Computed values

[DFT (PBE)] ferroelectric LiTaO3 in R3c (remark: doubtful: it includes the strain energy of another functional's geometry): formation energy = -2.71 eV per atom [lab value: formation enthalpy = -1416 kJ/mol (rhombohedral, powder, 298 K, oxide melt solution calorimetry with thermochemical cycle)]
[DFT (PBE)] Sc2AlInO6 in R3: formation energy = -3.00 eV per atom
[PET-OMat-S (machine-learned potential)] In2CTe in R3m: formation energy = 0.47 eV per atom
[r2SCAN meta-GGA] Mg6SiGe2 in Immm (remark: doubtful: it includes the strain energy of another functional's geometry): formation energy = -0.30 eV per atom
[MACE-MPA-0 (machine-learned potential)] VTeSe in P3m1 (remark: doubtful: it includes the strain energy of another functional's geometry): formation energy = -0.49 eV per atom
[PET-OMAD-S (machine-learned potential)] BaPd2PAs in P4/mmm: formation energy = -0.79 eV per atom
[r2SCAN meta-GGA] CrB-type calcium monosilicide (remark: doubtful: it includes the strain energy of another functional's geometry): formation energy = -0.59 eV per atom [lab value: formation enthalpy = -0.5141 eV/atom (powder, 298 K, Knudsen effusion mass spectrometry and microbalance)]
[DFT (PBE)] low-temperature Ni3Sn2: formation energy = -0.25 eV per atom [lab value: Ni3Sn2 (NiAs type, P63/mmc): formation enthalpy = -46.05 kcal/mol (298 K)]
[optB88-vdW] MoPtS3Se in Pm (remark: doubtful: it includes the strain energy of another functional's geometry): formation energy = -0.54 eV per atom
[PET-OMat-S (machine-learned potential)] WVSeS3, 2D sheet: formation energy = -0.81 eV per atom
[DFT (PBEsol)] ordered Rb0.25Na0.75F in Pm-3m: formation energy = -2.57 eV per atom
[DFT (PBE)] Sn3S5Se in R3, 2D sheet, 1 layer (remark: doubtful: it includes the strain energy of another functional's geometry): formation energy = -0.38 eV per atom
[PW91] SnGeSi4 in Imm2 (remark: doubtful: it includes the strain energy of another functional's geometry): formation energy = 0.10 eV per atom
[rev-vdW-DF2] GeSb2STe3 in R3m, 2D sheet, 1 layer: formation energy = -0.10 eV per atom
[AM05] 2H-tantalum disulfide, 2D sheet, 1 layer (remark: doubtful: it includes the strain energy of another functional's geometry): formation energy = -1.04 eV per atom
[DFT (PBE)] B6P in R-3m: formation energy = -0.30 eV per atom [lab value: formation enthalpy = -129.7 kJ/mol (298 K, from white phosphorus; uncertainty up to 25 kcal/mol; assumed Debye temperature used, vapour equilibrium)]
[WC] hexagonal tungsten disilicide in P6_222 (remark: doubtful: it includes the strain energy of another functional's geometry): formation energy = -0.33 eV per atom [lab value: WSi2 (I4/mmm): formation enthalpy = -92.885 kJ/mol]
[MACE-MPA-0 (machine-learned potential)] YBiGa2O6 in R3: formation energy = -2.22 eV per atom
[PET-OMat-S (machine-learned potential)] ordered ZnSe0.75S0.25 in Pm-3m: formation energy = -0.41 eV per atom
[DFT (PBEsol)] Sr2CaGa3Ge3H3 in R3: formation energy = -0.52 eV per atom
[SevenNet-l3i5 (machine-learned potential)] Ge2SSe in P21/m, sheet, 1 layer (remark: doubtful: it includes the strain energy of another functional's geometry): formation energy = -0.20 eV per atom
[SevenNet-0 (machine-learned potential)] HfSeTe in P3m1 (remark: doubtful: it includes the strain energy of another functional's geometry): formation energy = -1.08 eV per atom
[PET-OMat-S (machine-learned potential)] Ga4Al2As5N in Pm: formation energy = -0.35 eV per atom
[PET-OMat-S (machine-learned potential)] Ti2PtNiSi2 in Pmn2_1: formation energy = -0.91 eV per atom
[DFT (PBEsol)] MnFeNiPt5 in Immm: formation energy = -0.24 eV per atom
[SCAN] Hf2NbTaTiC5 in Imm2 (remark: doubtful: it includes the strain energy of another functional's geometry): formation energy = -0.92 eV per atom
[DFT (PBEsol)] L12 TaCo3 in Pm-3m: formation energy = -0.27 eV per atom
[DFT-LDA] Ga6As5N in P31m (remark: doubtful: it includes the strain energy of another functional's geometry): formation energy = -0.31 eV per atom
[MACE-MPA-0 (machine-learned potential)] Hf4Ti2SiGeO16 in Pmmm: formation energy = -3.14 eV per atom
[DFT (PBEsol)] HfTi2N3 in Immm: formation energy = -1.94 eV per atom
[PET-MAD-S 1.6 (machine-learned potential)] ordered PbS0.5Te0.5 in Cm: formation energy = -0.59 eV per atom
[DFT-LDA] boron nitride (BN) in Fmm2 (remark: doubtful: it includes the strain energy of another functional's geometry): formation energy = -1.50 eV per atom [lab value: BN (c-BN (cubic)): formation enthalpy = -266.8 kJ/mol (298 K, fluorine bomb calorimetry)]